Calculated properties

Q: What does HSE06 hybrid DFT give for CuHfKSe3 (space group Cmcm, No. 63)?
A: The calculated band gap E_g is 1.15 eV.
Experimentally, CuHfKSe3 (P21/m) has a band gap of 1.3 eV (powder, diffuse reflectance).

Task: estimate the r2SCAN meta-GGA result for LiGeSbTe3 (space group Imm2).
Answer: calculated band gap E_g 0.00 eV

Q: What does r2SCAN meta-GGA give for Tm2Cu2Hg (space group P4/mbm) (remark: 4f levels left out)?
A: The calculated band gap E_g is 0.00 eV.

Q: What does HSE06 hybrid DFT give for Cu2ScSe3 (space group C2/m, No. 12)?
A: The calculated band gap E_g is 0.00 eV.

Task: estimate the r2SCAN meta-GGA result for MgSn (space group P4/mmm).
Answer: calculated band gap E_g 0.00 eV

Q: What does HSE06 hybrid DFT give for O2PbSr (space group P2_1/c, No. 14)?
A: The calculated band gap E_g is 2.96 eV.

Task: estimate the HSE06 hybrid DFT result for Sr3Al2O6 (space group R-3).
Answer: calculated band gap E_g 4.93 eV
Experiment gives Sr3Al2O6 (Pa-3) a band gap of 6.3 eV.

Q: What does HSE06 hybrid DFT give for zircon-type thulium(III) phosphate (remark: 4f levels left out)?
A: The calculated band gap E_g is 8.20 eV.

Task: estimate the r2SCAN meta-GGA result for Ge2Ni7Zn6 (space group Fd-3m, No. 227).
Answer: calculated band gap E_g 0.00 eV

Q: What does HSE06 hybrid DFT give for Li4O5Te (space group P-1, No. 2)?
A: The calculated band gap E_g is 4.90 eV.

Q: What does HSE06 hybrid DFT give for MgMoN2 (space group P63/mmc)?
A: The calculated band gap E_g is 1.24 eV.

Q: What does an optimally tuned hybrid give for ErO4Rb5 (space group Pmmn, No. 59) (remark: 4f levels left out)?
A: The calculated band gap E_g is 4.32 eV.